First-principles data

* laffittite (HgAgAsS$_3$): DFT (r2SCAN) (remark: without LO-TO splitting) highest zone-center phonon 368 cm⁻¹
* MgZnSn$_2$As$_4$ (magnesium zinc tin arsenide) (I$\bar{4}$): r2SCAN+rVV10 (remark: without LO-TO splitting) highest zone-center phonon 311 cm⁻¹
* Bi$_2$Sr$_2$O$_2$Te$_3$ (C2/m): r2SCAN+rVV10 (remark: without LO-TO splitting) highest zone-center phonon 516 cm⁻¹
* HfCoAs (F-43m): DFT (r2SCAN) (remark: without LO-TO splitting) highest zone-center phonon 248 cm⁻¹
* Zr$_4$GaC$_3$ (zirconium gallium carbide) (P6$_3$/mmc): DFT (r2SCAN) (remark: without LO-TO splitting) highest zone-center phonon 626 cm⁻¹
* KCuZrS$_3$ (potassium copper zirconium sulfide) (Cmcm): DFT (r2SCAN) (remark: without LO-TO splitting) highest zone-center phonon 338 cm⁻¹
* MgCuP (magnesium copper phosphide) (Pnma): DFT (r2SCAN) (remark: without LO-TO splitting) highest zone-center phonon 338 cm⁻¹
* SnBaP$_2$Se$_8$ (P$\bar{3}$): r2SCAN+rVV10 (remark: without LO-TO splitting) highest zone-center phonon 463 cm⁻¹
* Gd$_2$W$_2$O$_9$ (gadolinium tungsten oxide) (P$\bar{1}$): DFT (r2SCAN) (remark: without LO-TO splitting) highest zone-center phonon 929 cm⁻¹
* scheelite-type holmium orthovanadate: DFT (r2SCAN) (remark: without LO-TO splitting) highest zone-center phonon 849 cm⁻¹; vs experiment: HoVO4 (I41/amd): highest zone-centre phonon 891 cm⁻¹ (Raman)
* SnAg$_2$BaSe$_3$S (P1): r2SCAN+rVV10 (remark: without LO-TO splitting) highest zone-center phonon 337 cm⁻¹
* SrAg4F12 (Im-3m): DFT (r2SCAN) (remark: has imaginary modes; without LO-TO splitting) highest zone-center phonon 534 cm⁻¹
* Cr$_2$TiTe$_4$ (chromium titanium telluride) (C2/m): r2SCAN+rVV10 (remark: without LO-TO splitting) highest zone-center phonon 242 cm⁻¹
* Hf$_2$N$_2$S (P$\bar{3}$m1): DFT (r2SCAN) (remark: without LO-TO splitting) highest zone-center phonon 620 cm⁻¹
* Ti$_6$CN (P$\bar{3}$1c): DFT (r2SCAN) (remark: without LO-TO splitting) highest zone-center phonon 606 cm⁻¹
* LuY$_3$O$_6$ (lutetium yttrium oxide) (C2): DFT (r2SCAN) (remark: without LO-TO splitting) highest zone-center phonon 598 cm⁻¹